DFT results

| Crystal | Space group | System | Method | Remark | Mean atomic volume [A^3/atom] | experiment |
|---|---|---|---|---|---|---|
| ordered Ba₀.₇₅Sr₀.₂₅C₂ | No. 5 | - | DFT (PBEsol) | - | 22 | - |
| Cu₂IrNi | No. 25 | - | r2SCAN+rVV10 | - | 12 | - |
| NiRu₂W | No. 123 | - | MACE-MPA-0 (machine-learned potential) | - | 14 | - |
| NSc₂ | No. 164 | - | DFT (PBEsol) | - | 16 | - |
| MgTi2O5 | Pmmn | - | BEEF-vdW | - | 13 | MgTi2O5 (Cmcm): volume = 11.37 Å³/atom (diffraction) |
| CGe₂Si₃ | No. 119 | - | HSE12s | - | 17 | - |
| Cd₂MnS₃ | No. 186 | - | HSE06 hybrid DFT | not the ground state | 25 | - |
| AsB₂P | No. 115 | - | AM05 | - | 13 | - |
| Au₂PdZn₂ | No. 166 | (0001) in-plane biaxial strain of -1.5% | DFT (PBEsol) | - | 15 | - |
| In5Al3N8 | Cm | - | DFT (PBEsol) | - | 13 | - |
| Al₂CuNiPt₂ | No. 160 | - | rMS-RPBEl | - | 16 | - |
| Sc3MgIn2 | P4/mmm | - | r2SCAN meta-GGA | - | 22 | - |
| AgPt | P4/nmm | 2 + 2 superlattice | PET-OMAD-S (machine-learned potential) | - | 16 | - |
| dizinc titanate | No. 74 | - | BLYP | - | 12 | Zn2TiO4 (P4322): volume = 10.81 Å³/atom (diffraction) |
| AgAuGa₄In₂La₂ | No. 5 | - | DFT (PBEsol) | - | 22 | - |
| K4SeTe | R-3m | - | DFT-LDA | - | 38 | - |
| Cd₂Pb₃S₂Te₃ | No. 160 | - | DFT (PBEsol) | - | 35 | - |
| AgIn₅ | No. 123 | - | HSE06 hybrid DFT | - | 25 | - |
| AuLaOS₂ | No. 4 | - | DFT (PBEsol) | - | 22 | - |
| CoNiSb₄W₂ | No. 164 | - | SevenNet-l3i5 (machine-learned potential) | doubtful: it relaxed to a cell whose proportions differ from the given one's by over 8% | 19 | - |
| I₆LaNa₂Tl | No. 146 | - | DFT (PBEsol) | - | 42 | - |
| ordered ZnS₀.₅Se₀.₅ | No. 115 | - | WC | - | 21 | - |
| I₄K₂NaRb | No. 10 | - | r2SCAN meta-GGA | - | 44 | - |
| In3GaP4 | P3m1 | - | DFT (PBEsol) | - | 24 | - |
| Mg₂Pb₅S₄Se₃ | No. 160 | - | HSE06 hybrid DFT | - | 25 | - |
| Au₂Si₂Sr | No. 139 | - | DFT (PBEsol) | - | 19 | volume = 19.36 Å³/atom (diffraction) |
| AlAsGa₂P₂ | No. 119 | at 2 GPa | SCAN | - | 21 | - |
| RuAl | P2/m | - | MACE-MPA-0 (machine-learned potential) | - | 14 | RuAl (Pm-3m): volume = 13.39 Å³/atom (diffraction) |
| CaGa₂O₅Pb | No. 8 | - | TM | doubtful: the cell isn't fully relaxed | 13 | - |
| tantalum digermanide | No. 180 | at 10 GPa | r2SCAN meta-GGA | - | 15 | TaGe2 (P6222) at ambient pressure: volume = 15.79 Å³/atom (diffraction) |
| AgAl₂Ta | No. 123 | - | DFT-LDA | - | 16 | - |
| TaNb | Cmmm | - | MS-B86bl | - | 18 | - |